First-principles data

rev-vdW-DF2 predicts that GeHfO$_4$ in No. 65 (-3.6% biaxial strain in the (100) plane) has an average volume per atom of 11 A^3/atom. In experiments on unstrained GeHfO4 (I41/a), the volume is 10.34 Å³/atom (diffraction).
DFT (PBEsol) gives C in Cmcm an average volume per atom of 6 A^3/atom. In experiments on C (Fd-3m), the volume is 5.67 Å³/atom (323 K, diffraction).
SevenNet-l3i5 (machine-learned potential) gives Al$_4$CoCuTi$_2$ in No. 166 a ΔE$_f$ of -0.3 eV/atom.
r²SCAN+D3(BJ) predicts that Se$_4$TeZr in No. 12 has an average Zr-site bond length (6 nearest neighbors) of 2.708 Å.
HSE06+D3(BJ) predicts that C$_4$Cl$_4$S$_3$ in No. 2 (at 4.5 GPa) has an electron band mass of 0.94 m₀.
r2SCAN meta-GGA gives 2H-BaNiO3 in P63/mmc (+2% biaxial strain in the (0001) plane) a mean biaxial stress (tension positive) of 4.064 GPa.
SevenNet-l3i5 (machine-learned potential) predicts that Hf5MoIr4 in P4/mmm has an average volume per atom of 18 A^3/atom.
r2SCAN meta-GGA predicts that K$_2$Mo$_2$O$_8$Pb in No. 166 has a ΔE$_f$ of -2.2 eV/atom.
r2SCAN meta-GGA predicts that Al$_2$Co$_6$IrNi$_3$ in No. 156 (on the lattice of IrNi3Ag6Al2) has a density of states N(E) averaged over approximately E$_F$ ± 0.4 eV of 0.917 states/eV per atom, a degree of spin polarisation around E$_F$ of -58.55 % and a maximum atom-resolved spin moment of 2.143 μ_B.
DFT (PBEsol) gives NbPt$_3$ in No. 139 (+1.2% biaxial strain in the (001) plane) (remark: doubtful: the average over energy may be far from the value at the Fermi level itself, and can even change the other way) a density of states N(E) averaged over approximately E$_F$ ± 0.2 eV of 0.504 states/eV per atom.
MGGAC predicts that Bi$_2$GaHf$_3$Zr$_3$ in No. 189 has a density of states N(E) averaged over approximately E$_F$ ± 0.2 eV of 0.340 states/eV per atom.
HSE06 hybrid DFT gives Cu2MnSn in Fm-3m (spins tetrahedral) a computed bandgap energy of 0.0 eV.
BEEF-vdW gives HgMgZr in No. 129 (remark: doubtful) a Hill shear modulus of 30.75 GPa, a Poisson's ratio (Voigt–Reuss–Hill average) of 0.285, a polycrystalline longitudinal sound velocity of 3.614 km s⁻¹, a polycrystalline transverse sound velocity of 1.980 km s⁻¹ and a Θ$_D$ (elastic) of 233.5 K.
TM gives GaSr$_3$ in No. 123 (remark: doubtful) an average Fermi velocity of 3.234 10⁵ m/s.
WC gives Ni$_6$PdPt in No. 187 (spins ferromagnetic) a net spin moment of 0.6 μB/atom.
PET-OMat-S (machine-learned potential) predicts that V3Cr3Ge2 in R32 (-1.6% biaxial strain in the (0001) plane) has a strain energy per atom of 8.062 meV per atom and a mean biaxial stress (tension positive) of -6.577 GPa.
r2SCAN meta-GGA predicts that GaHNaP in No. 186 has an average volume per atom of 17 A^3/atom.
PET-OMat-S (machine-learned potential) gives BaCaCu$_8$P$_4$ in No. 12 (+1.5% biaxial strain in the (100) plane) a strain energy per atom of 3.159 meV per atom and a mean biaxial stress (tension positive) of 2.006 GPa.
HSE06 hybrid DFT gives AlLiS$_2$ in No. 160 a crystallographic density D$_x$ of 2.378 g cm⁻³, an average nearest-neighbor distance of 2.388 Å, a lattice parameter along the a axis of 3.506 Å, a cell length c of 19.28 Å and an average Li-site bond length (4 nearest neighbors) of 2.436 Å.
PET-OMat-S (machine-learned potential) predicts that Ru has an average volume per atom of 14 A^3/atom. Experiment gives it a volume of 13.55 Å³/atom (diffraction).
SCAN predicts that Mg$_7$Pb in No. 187 has a ΔE$_f$ of -0.1 eV/atom.
mTASK predicts that B$_2$Mn in No. 191 (+1.2% uniaxial strain along [0001]) has a density of states N(E) averaged over approximately E$_F$ ± 0.4 eV of 0.088 states/eV per atom and a maximum atom-resolved spin moment of 3.328 μ_B. Experiment gives unstrained B2Mn (P6/mmm) an ordered moment of 2.6 μB (for Mn, by neutron diffraction).
r2SCAN meta-GGA gives GeTi in No. 65 a crystallographic density D$_x$ of 6.245 g cm⁻³, an average nearest-neighbor distance of 2.618 Å, a lattice parameter along the a axis of 3.695 Å, a unit-cell parameter b of 4.676 Å, a cell length c of 3.709 Å and an average Ge-site bond length (12 nearest neighbors) of 2.861 Å. Experimentally, GeTi (orthorhombic, Pmm2) has a density of 5.86 g/cm³.
r²SCAN+D3(BJ) gives C$_{14}$H$_{24}$Pb$_2$ in No. 12 (remark: doubtful) an orientationally averaged effective hole mass (harmonic average) of 3.245 m₀.
TASK gives cesium mercury aluminum chloride (CsHgAlCl6) in P312, No. 149 an electron band mass of 1.97 m₀.
DFT (PBEsol) predicts that BeN$_4$Sc$_2$Si in No. 121 has a second-order elastic constant C$_{13}$ of 135.1 GPa, a second-order elastic constant C$_{33}$ of 256.0 GPa, a second-order elastic constant C$_{44}$ of 38.57 GPa, a Poisson's ratio (Voigt–Reuss–Hill average) of 0.373, a polycrystalline longitudinal sound velocity of 8.167 km s⁻¹ and a polycrystalline transverse sound velocity of 3.672 km s⁻¹.
rigid-ion Morse (force field) predicts that BaO$_2$Sr in No. 187 (+2% uniaxial strain along [11-20]) has a strain energy per atom of 1.482 meV per atom and an applied uniaxial stress (σ > 0 for tension) of 1.244 GPa.
DFT (PBEsol) gives La2TiN2S2 in I4/mmm an average volume per atom of 17 A^3/atom.
rSCAN gives CaSn2Se3 in P-3m1 an orientationally averaged effective hole mass (harmonic average) of 0.170 m₀ and a median photon energy of the optical transitions of 3.261 eV.
DFT (PBEsol) predicts that AlO$_6$ScY$_2$ in No. 148 (+1.6% uniaxial strain along [0001]) has a low-frequency dielectric constant of 24.
DFT-LDA predicts that CrFe$_4$Rh in No. 216 (+2.25% biaxial strain in the (001) plane) (remark: doubtful) has a strain energy per atom of 14.44 meV per atom and a mean biaxial stress (tension positive) of 8.925 GPa.
HSE06 hybrid DFT predicts that TaPd in R-3m has a computed bandgap energy of 0.0 eV.